First-principles data

According to r²SCAN, Ca$_2$PaN$_3$(111) surface (space group Cmcm, #63) (remark: perhaps lowered by a distortion) has a surface energy per unit area of 0.71 J/m².
At the r²SCAN level, Tl$_2$Hf$_5$TaSb$_3$S$_{18}$ (space group P321, #150) shows a net magnetization of 0.00 μB per atom.
According to r²SCAN+rVV10, Ga$_4$As$_2$O$_9$ (space group Pbam, #55) has a bulk modulus B of 109 GPa.
At the r²SCAN+rVV10 level, RbH$_2$S$_3$ (space group C2, #5) shows a net magnetization of 0.00 μB per atom.
At the RPBE level, the (010) surface of Mn3N (space group Cmmm) shows a H adsorption energy (RPBE) of -0.24 eV, an OH adsorption energy (RPBE) of -0.04 eV and a RPBE adsorption energy difference ΔE_H − ΔE_OH of -0.20 eV.
At the r²SCAN level, Rb$_5$Mn$_2$O$_8$(O$_2$)$_2$ (space group P$\bar{1}$, #2) shows a formation energy from the elements of -1.47 eV atom⁻¹.
At the r²SCAN+rVV10 level, HfSb$_2$ (space group I4/mcm, #140) shows a V/N of 23.6 Å³/atom. When HfSb2 (Pnnm) is measured, the volume is 24.00 Å³/atom (diffraction).
According to r²SCAN+rVV10, PbO (space group Pnma, #62) has a formation energy from the elements of -1.24 eV atom⁻¹. In experiments on PbO (phase not stated), the formation enthalpy is -217.86 kJ/mol (298 K).
At the r²SCAN level, NiC$_4$N$_6$ (space group P4$_2$/mnm, #136) shows a D$_{calc}$ of 1.96 g cm⁻³, an energy relative to competing phases of 323 meV per atom and an atomization energy per atom of 5.49 eV atom⁻¹.
According to r²SCAN, TaCo$_4$Al$_3$(114) surface (space group I4/mmm, #139) has a work function φ of 4.73 eV.
According to r²SCAN, Hf$_2$Zr$_4$Pb$_2$SnC$_4$ (space group P3m1, #156) has a particle elongation (Gibbs–Wulff construction) of 1, a flatness of the equilibrium crystal habit of 2.64, a Wulff area fraction of the main facet family of 59 %, a Wulff-averaged surface energy of 0.97 J/m², a formation energy of a 5 nm nanoparticle of -0.647 eV atom⁻¹ and a sphericity (Wulff construction) of 0.74.
At the r²SCAN+rVV10 level, VO$_2$F·H$_2$O (space group P2$_1$, #4) shows a formation energy from the elements of -1.99 eV atom⁻¹.
At the r²SCAN+rVV10 level, CsSi (space group I41/acd) shows a D$_{calc}$ of 3.66 g cm⁻³, an energy relative to competing phases of 5 meV per atom and an atomization energy per atom of 2.99 eV atom⁻¹.
According to r²SCANh, TlCuZn$_{12}$S$_{14}$ (space group R3, #146) has a calculated band gap with SOC of 1.63 eV, a D$_{calc}$ of 4.47 g cm⁻³ and an energy relative to competing phases of 16 meV per atom.
According to r²SCAN, SmPdSn (space group Pnma, #62) has a formation energy from the elements of -0.99 eV atom⁻¹.
According to BEEF-vdW, on RPBE's structures, the (100) surface of AlV2O4 (space group Fd-3m) (slab: large) has a H adsorption energy (BEEF-vdW) of -0.62 eV.
According to r²SCAN, Ruddlesden-Popper Sr$_2$CoO$_4$ has a calculated energy band gap of 0.00 eV.
According to r²SCAN, Th$_3$Pt$_3$Sb$_4$(211) surface (space group I$\bar{4}$3d, #220) (remark: may be polar) has a surface energy per unit area of 1.27 J/m².
At the r²SCAN+rVV10 level, Cs$_2$InGaF$_6$ (space group Fm$\bar{3}$m, #225) shows an energy gain upon hole self-trapping of 1.43 eV and a position of the hole polaron level relative to the valence band edge of 2.99 eV.
At the r²SCAN level, LuPaO$_4$ (space group I4$_1$/amd, #141) shows a D$_{calc}$ of 10.37 g cm⁻³, an energy relative to competing phases of -126 meV per atom and an atomization energy per atom of 7.66 eV atom⁻¹.
At the r²SCAN level, Cu3Se2 (space group P-421m) shows a D$_{calc}$ of 6.69 g cm⁻³, an energy relative to competing phases of -30 meV per atom, an atomization energy per atom of 3.54 eV atom⁻¹ and a total DOS at the Fermi energy of 0.78 per eV per atom. As measured, it has a density of 6.604 g/cm³ (umangite, X-ray density).
At the r²SCAN level, Sc7Ni3Zn2 (space group C2/m) shows a V/N of 17.9 Å³/atom.
According to r²SCAN, Ta$_8$W$_4$AsS$_{23}$ (space group Cm, #8) has a formation energy from the elements of -1.04 eV atom⁻¹.
At the r²SCAN level, Sc$_3$Hf$_2$TiC$_4$ (space group P$\bar{3}$m1, #164) shows a V/N of 14.9 Å³/atom.
According to r²SCAN, Be$_2$Sc$_2$Al$_4$O$_{11}$ (space group C2/c, #15) has a D$_{calc}$ of 3.65 g cm⁻³ and an atomization energy per atom of 6.46 eV atom⁻¹.
According to r²SCAN+rVV10, Ti2Tl2C (space group P-3m1) has a D$_{calc}$ of 10.00 g cm⁻³, an atomization energy per atom of 4.88 eV atom⁻¹ and a total DOS at the Fermi energy of 0.534 per eV per atom.
At the r²SCAN level, MnFe4PSe4 (space group P2/c) shows a D$_{calc}$ of 4.70 g cm⁻³ and an atomization energy per atom of 3.94 eV atom⁻¹.
At the r²SCAN level, Ca$_8$Sb$_5$O$_2$I (space group I422, #97) shows a formation energy from the elements of -1.59 eV atom⁻¹.
At the r²SCAN level, NdCu₃Ni₄O₁₂ (space group Im3̄, #204) shows a decomposition energy per O$_2$ released of 0.83 eV per molecule and a first-stage gravimetric O$_2$ release capacity of 2.5 %.
At the r²SCANh level, Ta$_3$Rh$_2$PtAl$_2$Sb (space group I$\bar{4}$m2, #119) shows a net magnetization of 0.00 μB per atom.
At the r²SCAN level, VCr$_2$C$_2$H (space group P$\bar{3}$m1, #164) shows a bulk modulus B of 185 GPa.
At the r²SCAN+rVV10 level, CdIn2SnN4 (space group Pc) shows a calculated energy band gap of 0.00 eV.